Simulation summary

According to HSE06 hybrid DFT, LaSnAlTiO6 (F-43m) (-3.6% uniaxial strain along [001], other dimensions held) has a calculated VBM–CBM gap of 2.65 eV. According to BLYP, Y2AlGaO6 (R3) (remark: doubtful: it includes the strain energy of another functional's geometry) has an E_form of -3.08 eV atom⁻¹. According to DFT (PBE), Zr4WSi5 (R-3m) (remark: doubtful) has a N(E) within ~0.2 eV of EF of 0.358 states/eV per atom. According to GW (G0W0@PBE), A-type scandium oxide has a calculated Eg^dir of 5.674 eV. As measured, Sc2O3 (Ia-3) has an optical gap of 5.65 eV (polycrystal, Tauc analysis of the UV absorption edge). According to DFT (PBEsol), CeMo2CSi2 (P4/mmm) (+1% biaxial strain in the (110) plane) has an atomic volume of 15.6 A^3/atom. According to r2SCAN meta-GGA, Sr3NiRhO6 (R-3c) has a max. atomic spin moment ms of 1.590 μB. At the r2SCAN meta-GGA level, a 2D sheet of lead iodide shows an orientationally averaged effective hole mass (harmonic average) of 1.217 m_e and a mean 2D Young's modulus of 14.90 N/m. At the PET-OMat-S (machine-learned potential) level, cubic perovskite KMnF3 (Pm-3m) (-2% biaxial strain in the (001) plane) shows an atomic volume of 15.1 A^3/atom. Experiment gives unstrained KMnF3 (Pm-3m) a volume of 14.70 Å³/atom (298 K, diffraction). At the DFT (PBE) level, a 2D sheet of ordered GeS0.5Se0.5 (+2% biaxial strain in its plane) (remark: doubtful: it relaxed to a cell whose proportions differ from the given one's by over 8%; without LO-TO splitting) shows a highest-frequency Γ mode without LO–TO splitting of 304 cm⁻¹. At the PBEsol+D3(BJ) level, the magnesium indium aluminum oxide MgInAlO4 (R3m) (at 1.5 GPa) shows a calculated Eg^dir of 2.665 eV. According to SevenNet-l3i5+D3(BJ) (machine-learned potential), Al2AsPO8 (P222) has a lowest optical phonon frequency at Γ (imaginary shown as negative) of 70.86 cm⁻¹. According to PBE+D3(BJ), BiInSb2Te6 (Cm) (-1% uniaxial strain along [010]) has a calculated VBM–CBM gap of 0.00 eV. At the r2SCAN meta-GGA level, boron nitride (P-6m2) (started as WC type) (remark: doubtful: it includes the strain energy of another functional's geometry) shows an E − E(P-6m2) of 2784 meV atom⁻¹. According to DFT-LDA, WReTe4 (P-6m2) (at 6 GPa) has a N(E) within ~0.2 eV of EF of 0.552 states/eV per atom. According to DFT (PBE), PtNiGa2 (P4/mmm) has a N(E) within ~0.2 eV of EF of 0.452 states/eV per atom. According to DFT-LDA, ordered GeSe0.5Te0.5 (Pmn2_1) (+1.12% shear strain between [001] and [010]) has an E_strained − E_unstrained of 0.168 meV atom⁻¹, a shear component of the stress tensor of 0.197 GPa and an orientationally averaged effective hole mass (harmonic average) of 0.254 m_e. At the HSE06@PBE level, MgZnSi2N4 (Pc) (at 10 GPa) shows a calculated VBM–CBM gap of 5.43 eV. According to DFT (PBEsol), the scandium yttrium aluminum oxide ScYAl2O6 (I-42m) has a calculated VBM–CBM gap of 2.99 eV. At the DFT (PBEsol) level, the strontium lead titanium oxide SrPbTi2O6 (P4/mmm) (on the lattice of SrPbSn2O6) (remark: doubtful) shows an orientationally averaged effective hole mass (harmonic average) of 1.593 m_e. At the MACE-MPA-0 (machine-learned potential) level, intermetallic WNb5 (P2/m) shows an atomic volume of 17.8 A^3/atom. According to DFT (PBEsol), ordered CuAl0.75Ga0.25O2 (P-3m1) has a density ρ of 5.448 g/cm^3, a nearest-neighbor distance averaged over all atoms of 1.870 Å, an a-axis lattice constant of 2.877 Å, a c-axis length of 22.65 Å and an average distance from the Al site to its 6 nearest neighbors of 1.918 Å. At the DFT (PBE) level, ordered PdSi0.25Ge0.75 (R3) shows an atomic volume of 15.8 A^3/atom. According to DFT (PBEsol), ordered ZnSe0.5Te0.5 (P-4m2) has an atomic volume of 25.1 A^3/atom. According to PBE+D3(BJ), ordered WSe1.5Te0.5 (P3m1) (P3m1 order with 24% unlike pairs) has an a-axis lattice constant of 3.333 Å, a c-axis length of 13.03 Å, a density ρ of 9.700 g/cm^3 and a nearest-neighbor distance averaged over all atoms of 2.570 Å. According to r2SCAN meta-GGA, the tin phosphide Sn3P4 (P6_3/m) has an E_form of 0.24 eV atom⁻¹. According to PET-OMat-S (machine-learned potential), Cu2SnWO6 (R-3) has a lowest optical phonon frequency at Γ (imaginary shown as negative) of 76.92 cm⁻¹. According to LAK, the tantalum niobium nitride TaNb2N3 (P-6m2) (+1.5% biaxial strain in the (0001) plane) has a N(E) within ~0.2 eV of EF of 0.046 states/eV per atom. At the DFT (PBEsol) level, a 2D sheet of GaSbSe2Te (+1.5% biaxial strain in its plane) (remark: doubtful) shows a CBM depth below vacuum of 5.26 eV. At the Tersoff (force field) level, ordered Ge0.25Si0.75 (R3m) (at 2 GPa) shows a lowest optical phonon frequency at Γ (imaginary shown as negative) of 143.9 cm⁻¹. At the PET-MAD-S 1.6 (machine-learned potential) level, Cs2AgAsBr6 (P4/mmm) shows a Hill-averaged shear modulus GH of 12.26 GPa, an E_Hill of 31.41 GPa, a single-crystal elastic constant C11 of 52.12 GPa, a single-crystal elastic constant C12 of 19.14 GPa, a single-crystal elastic constant C13 of 11.81 GPa and a single-crystal elastic constant C33 of 33.13 GPa. At the DFT (PBE) level, ordered Hf0.25Zr0.75O2 (Amm2) (+1.5% biaxial strain in the (001) plane, other dimensions held) shows an electron effective mass of 0.83 m_e. At the r2SCAN meta-GGA level, B1 lithium chloride (-1% biaxial strain in the (001) plane) shows an E_strained − E_unstrained of 0.768 meV atom⁻¹ and an average in-plane stress (tensile positive) of -0.713 GPa.